First-principles data

r2SCAN+rVV10 in VASP run on atomic O adsorbed on clean Ru(101̄0), coverage 1.09 per nm² (remark: this method missed its lab check; may be in another magnetic state) finished: adsorption energy (negative if bound) = -5.51 eV, adsorption energy (against half a free O2 molecule) = -2.70 eV
r²SCAN run on amorphous InGaZnO4, O atom (bonded to 2 In, 1 Ga and 1 Zn; 3.08 Å from the defect) at an O vacancy holding two H (charge +2; as one H on metal and a hydroxyl; the missing O was bonded to 2 Ga and 1 Zn; nearest metals Ga at 1.8 Å, Ga at 1.9 Å, Zn at 2.5 Å, Zn at 3.9 Å and Ga at 3.9 Å) (remark: not checked against measurements; a learned potential made the glass; without the cell's charged background, about 0.2 eV higher per unit of positive charge; with the core hole its sign may differ) finished: initial-state O 1s binding-energy shift (relative to its element's mean in the defect-free film) = 0.42 eV, initial-state O 1s binding-energy shift (relative to the same atom without the defect) = 0.18 eV
GGA-PBEsol run on antipolar orthorhombic (Pbca) HfO2, clamped to the polar phase's (111) plane at -1% biaxial strain, in its own lowest orientation (remark: not checked against measurements) finished: shortest edge of the pseudocubic cell = 4.980 Å, middle edge of the pseudocubic cell = 5.027 Å, longest edge of the pseudocubic cell = 5.201 Å
RPBE run on CrB-type ScSi (space group Cmcm) finished: lattice constant a = 4.0292 Å, lattice constant b = 9.9873 Å, lattice constant c = 3.6944 Å; vs measured: a = 3.988, b = 9.882, c = 3.659 Å (powder, experimental cell quoted from ICSD 42946, on the paper's own axes)
LAK run on chromium tetraboride (space group Pnnm), r2SCAN structure, axes c < a < b finished: ballistic conductance per area (across the (111) plane) = 0.143 ×10¹⁵ S/m²
rev-vdW-DF2 run on elementary step Rh(CH₂CHCH₂)₂* + O* → Rh(CH₂CHCH₂)* + CH₂CHCH₂O* on Rh(111) (remark: this method missed its lab check; only an estimate, as no saddle converged) finished: activation barrier from the separately adsorbed reactants = 1.34 eV
HISS run on zinc-blende SiGe, complex formed by C at the Si position and a vacant Si site (C_Si–Va_Si), an ordered alloy, net spin 1 μB at charge +1 and 0 μB at charge 0 (remark: the same atoms are lower as another defect; the spin is unsure; may be a broken-symmetry spin state; such values missed their lab check) finished: relaxation energy (charge +1, from the geometry of charge 0) = 0.10 eV, Huang Rhys factor (charge +1, from the geometry of charge 0) = 6.5, effective phonon energy (charge +1, along the +1/0 configuration coordinate) = 15 meV, relaxation energy (charge 0, from the geometry of charge +1) = 0.10 eV, Huang Rhys factor (charge 0, from the geometry of charge +1) = 6.8, effective phonon energy (charge 0, along the +1/0 configuration coordinate) = 15 meV
PBEsol on r2SCAN geometries run on gallium arsenide (space group F4̄3m), (111) coherent twin boundary, a rotation twin finished: step in an electron's potential energy across the fault (going towards the cation face) = -0.002 eV